First-principles data

Sc3AsS [P21/m, #11] by PBEsol → cell volume per atom 19.7 Å3/atom
CdI2 [R-3m] by rVV10 → cell volume per atom 36.6 Å3/atom; vs observed: volume 35.47 Å³/atom (diffraction)
Cu2Hg4Al2TeSe7 [Pm, #6] by r²SCAN → cell volume per atom 26.0 Å3/atom
WMoO6 [Pm, #6] by rev-vdW-DF2 → cell volume per atom 12.7 Å3/atom
ZnCdMnNbO6 [P1] by HSE06 → cell volume per atom 11.3 Å3/atom
Ba4Li3AgCu4As8 [I-42m, #121] by SevenNet-0 (machine-learned potential) → cell volume per atom 21.4 Å3/atom
TiPd4 [I4/m] by PET-OMAD-S (machine-learned potential) → cell volume per atom 14.6 Å3/atom
Cd3MgS4 [Cm, #8] by PBEsol → cell volume per atom 24.2 Å3/atom
Sc4HfAl2 [R-3m, #166] by PET-OMAD-S (machine-learned potential) → cell volume per atom 20.4 Å3/atom
LaPdGe2Si [I4mm, #107] by r2SCAN+D3(BJ)-ATM → cell volume per atom 19.3 Å3/atom
MoZr3O8 [C222, #21] by PBEsol → cell volume per atom 13.8 Å3/atom
Mn4Fe8CoNi [C2, #5] by PBEsol (remark: doubtful: it relaxed to a cell whose proportions differ from the given one's by over 8%) → cell volume per atom 10.3 Å3/atom